First-principles data

At the DFT-r2SCAN level, the rubidium sodium zinc oxide RbNaZnO2 [C2/c, No. 15] shows a mean electron mass of 0.34 electron masses.

According to TPSS, Ag2NiAu intermetallic [P4/mmm, No. 123] (at 4.5 GPa) has a volume of 15.0 Å³ per atom.

At the TPSS level, BaRhWO6 [P312] shows a density of states within about 0.2 eV of the Fermi level of 0.402 states/eV per atom, a spin polarisation near the Fermi level of -93.17 % and a largest spin moment on one atom of 0.585 μB.

At the DFT-HSE06 level, RuGe [C2/m] shows a volume of 15.0 Å³ per atom.

At the DFT-PBEsol level, Cr3Ir intermetallic [Immm, No. 71] shows a volume of 12.0 Å³ per atom. In experiments on Cr3Ir (Pm-3n), the volume is 12.85 Å³/atom (diffraction).

According to DFT-HSE06, wurtzite InSb [P63mc] (+3.38% shear strain between [11-20] and [0001]) (remark: doubtful: the k-mesh, or the interpolation on it, may be too coarse) has an energy relative to the unstrained cell of 2.883 meV/atom and a shear stress of 0.758 GPa.

According to HISS+SOC, Ge2Si7Sn3 [P3m1, No. 156] (-1% biaxial strain in the (11-20) plane) has a calculated smallest direct gap of 0.876 eV.

At the SCAN level, the lanthanum scandium selenide LaSc3Se6 [Imm2, No. 44] (remark: doubtful: it includes the strain energy of another functional's geometry) shows an energy of formation of -1.88 eV per atom.

According to r2SCAN+rVV10, SrAl2ZrO6 [R32] has a calculated band gap of 3.99 eV.

At the r2SCAN+D3(BJ) level, S6Te2W3Zr [Imm2, No. 44] (-1% uniaxial strain along [001]) shows a longest distance from Te to its first shell of neighbours of 2.731 Å and a mean transverse strain of 0.186 %.

At the DFT-PBEsol level, Cs2F5HfKO [I4mm, No. 107] shows an elastic constant C33 of 65.85 GPa, an elastic constant C44 of 14.55 GPa, a Poisson's ratio (Hill average) of 0.285, a longitudinal speed of sound in a polycrystal of 3.418 km/s, a transverse speed of sound in a polycrystal of 1.874 km/s and an elastic Debye temperature of 230.8 K.

According to DFT-PBEsol, Ba2AsBr [R-3m] (remark: without LO-TO splitting) has a top optical phonon of 141 cm⁻¹.

According to PET-OMAD-S+D3(BJ) (machine-learned potential), C24H18N6 [P-1, No. 2] (at 1 GPa) has a lowest optical phonon at the zone centre (negative if imaginary) of 60.88 cm⁻¹.

According to r2SCANh, SrTi3O7 [P21/m] (-1% uniaxial strain along [100]) has a calculated smallest direct gap of 4.059 eV.

According to DFT-PBEsol, BNb2S [P6_3/mmc, No. 194] has a calculated band gap of 0.00 eV.

At the DFT-PBEsol level, La2Ni3MnGa4 intermetallic [P-4m2, No. 115] (remark: without LO-TO splitting) shows a top optical phonon of 249 cm⁻¹.